{"compound": "ordered Na0.5Li0.5AgTe", "space_group": "P-3m1", "method": "GGA-PBE", "average volume per atom [A^3/atom]": 24.6}
{"compound": "Ga4 Mn1", "space_group": "Im-3m", "method": "GGA-PBEsol", "average volume per atom [A^3/atom]": 17.0}
{"compound": "spinel NiCr2O4", "space_group": "Fd-3m", "system": "+1.5% biaxial strain in the (001) plane", "method": "MACE-MPA-0 (machine-learned potential)", "average volume per atom [A^3/atom]": 10.8, "experiment": "unstrained NiCr2O4 (Fd-3m): volume 10.24 Å³/atom (302 K, diffraction)"}
{"compound": "Ba2 O9 Sr1 Ti3", "space_group": "Pm", "method": "WC", "theoretical VBM–CBM gap [eV]": 1.97}
{"compound": "ordered Sc0.25In0.75N", "space_group": "Cm", "system": "on the lattice of In3GaN4", "method": "LDA", "theoretical Eg^dir [eV]": 0.932}
{"compound": "Sr2BiNbO6", "space_group": "Pmm2", "method": "rVV10", "D_calc [g/cc]": 5.554, "average nearest-neighbour interatomic distance [Å]": 2.112, "a-axis length [Å]": 4.024, "unit-cell parameter b [Å]": 7.823, "c-axis lattice parameter [Å]": 5.444, "average distance from the Sr site to its 6 nearest neighbors [Å]": 2.705}
{"compound": "H3 Mg1 Tl1", "space_group": "Pm-3m", "system": "+3% biaxial strain in the (110) plane, other dimensions held", "method": "GGA-PBE", "E(ε) − E(0) [meV per atom]": 6.301, "average in-plane stress (σxx + σyy)/2 (tensile > 0) [GPa]": 2.602}
{"compound": "ordered Ba0.5Ca0.5PbO3", "space_group": "P4/mmm", "method": "GGA-PBEsol", "D_calc [g/cc]": 7.477, "average nearest-neighbour interatomic distance [Å]": 2.283, "a-axis length [Å]": 4.244, "c-axis lattice parameter [Å]": 8.479, "average distance from the Pb site to its 6 nearest neighbors [Å]": 2.122}
{"compound": "C3 Ge1 Si4", "space_group": "Cm", "system": "-1.5% uniaxial strain along [010]", "method": "GGA-PBE", "density of electronic states g(E) within roughly 0.2 eV on either side of the Fermi level [states/eV per atom]": 0.150, "stress along the uniaxial loading direction (positive for tension) [GPa]": -4.547}
{"compound": "Co3 Pd1 Si4", "space_group": "R3", "method": "GGA-PBEsol", "formation energy per atom [eV atom⁻¹]": -0.61}
{"compound": "InLi3O2", "space_group": "R-3m", "system": "at 7.5 GPa", "method": "HSE03", "theoretical Eg^dir [eV]": 1.609}
{"compound": "W4CS", "space_group": "I-4m2", "method": "AM05", "formation energy per atom [eV atom⁻¹]": 0.45}
{"compound": "Ag1 Ru3", "space_group": "Pm-3m", "method": "r²SCAN", "magnetic moment [μB per atom]": 0.98}
{"compound": "ordered ZnGa1.5Al0.5O4", "space_group": "R-3m", "system": "+0.75% biaxial strain in the (0001) plane", "method": "GGA-PBE", "theoretical VBM–CBM gap [eV]": 2.81}
{"compound": "cubic BaTiO3", "space_group": "Pm-3m", "system": "started as Pmmm", "method": "AM05", "remark": "doubtful: it includes the strain energy of another functional's geometry", "formation energy per atom [eV atom⁻¹]": -3.09, "experiment": "BaTiO3 (P4mm): formation enthalpy -1659.8 kJ/mol (298 K)"}
{"compound": "Cs1 Fe1 S2", "space_group": "Immm", "system": "-1.5% biaxial strain in the (001) plane", "method": "GGA-PBE", "magnetic moment [μB per atom]": 0.00}
{"compound": "zinc-blende GaSb", "space_group": "F-43m", "method": "PBE0", "theoretical Eg^dir [eV]": 1.475, "experiment": "band gap 0.7 eV (zincblende, 300 K)"}
{"compound": "As1 Ba1 Li1", "space_group": "P-6m2", "system": "+2.4% biaxial strain in the (0001) plane, other dimensions held", "method": "SevenNet-l3i5 (machine-learned potential)", "E(ε) − E(0) [meV per atom]": 7.688, "average in-plane stress (σxx + σyy)/2 (tensile > 0) [GPa]": 1.732}
{"compound": "ordered In0.5GaAl0.5O3", "space_group": "Cm", "system": "+3% uniaxial strain along [010], other dimensions held", "method": "SevenNet-l3i5 (machine-learned potential)", "E(ε) − E(0) [meV per atom]": 8.723, "stress along the uniaxial loading direction (positive for tension) [GPa]": 7.924}
{"compound": "ordered TaSi0.5Ge0.5", "space_group": "Immm", "method": "LAK", "density of electronic states g(E) within roughly 0.2 eV on either side of the Fermi level [states/eV per atom]": 0.413, "average vF [10⁵ m/s]": 7.435}
{"compound": "SnMoSe3S", "system": "sheet", "method": "HSE", "theoretical VBM–CBM gap [eV]": 0.00}
{"compound": "hcp Mg", "space_group": "P63/mmc", "system": "at 8 GPa", "method": "GGA-PBE", "remark": "without LO-TO splitting", "highest Γ-point phonon frequency [cm⁻¹]": 306, "experiment": "Mg (hcp, P63/mmc) at ambient pressure: highest zone-centre phonon 7.23 THz (290 K, Γ3+ mode, from force-constant fit to measured phonon data)"}
{"compound": "Hg1 Mn1 S2", "space_group": "P3m1", "method": "LDA", "remark": "not the ground state", "Voigt–Reuss–Hill shear modulus [GPa]": 14.96, "Hill Young's modulus EH [GPa]": 41.86, "c11 [GPa]": 90.67, "c12 [GPa]": 61.92, "c13 [GPa]": 52.89, "c33 [GPa]": 106.9}
{"compound": "O5 Ta1 V1", "space_group": "Pmm2", "method": "LDA", "directionally averaged hole effective mass (harmonic mean) [m_0]": 2.294}
{"compound": "ordered HfSn0.5Si0.5O4", "space_group": "I-4m2", "system": "+4.5% biaxial strain in the (100) plane, other dimensions held", "method": "GGA-PBEsol", "E(ε) − E(0) [meV per atom]": 62.89, "average in-plane stress (σxx + σyy)/2 (tensile > 0) [GPa]": 16.58}
{"compound": "Dy1 Sb3 V1", "space_group": "Pbcm", "method": "GGA-PBE", "remark": "4f levels left out", "theoretical band gap on the k-point mesh, which may exceed the true gap (0 if below 0.1 eV) [eV]": 0.00}
{"compound": "wurtzite GaP", "space_group": "P63mc", "system": "+1.6% uniaxial strain along [11-20]", "method": "GGA-PBEsol", "remark": "doubtful", "ε(0)": 12.4, "experiment": "unstrained GaP (F-43m): static permittivity 11.11"}
{"compound": "ZnSnO2", "space_group": "Pm", "system": "at 16 GPa", "method": "GGA-PBE", "theoretical VBM–CBM gap [eV]": 0.00}
{"compound": "Bi1 Sb1 Te3", "system": "nanosheet, +1.5% biaxial strain in its plane", "method": "GGA-PBEsol", "electron affinity χ [eV]": 4.59}
{"compound": "ordered Hf0.5Zr0.5O2", "space_group": "Cmmm", "system": "+1.6% uniaxial strain along [001], other dimensions held", "method": "GGA-PBEsol", "ε(0)": 33.9, "experiment": "Hf0.5Zr0.5O2 (alloy, Pca21): static permittivity 33.66 (at 100 kHz, 12 nm ALD ferroelectric film between TiN electrodes, annealed at 500 °C, from butterfly-shaped voltage sweep, capacitance-voltage)"}
{"compound": "cubic perovskite SrTiO3", "system": "+2% biaxial strain in the (111) plane", "method": "GW (G0W0@LDA)", "theoretical VBM–CBM gap [eV]": 3.05, "experiment": "unstrained SrTiO3 (Pm-3m): band gap 3.2 eV (bulk)"}
{"compound": "O8 Si2 Sr2 Zr1", "space_group": "P4bm", "method": "GGA-PBE", "remark": "doubtful", "directionally averaged hole effective mass (harmonic mean) [m_0]": 4.042}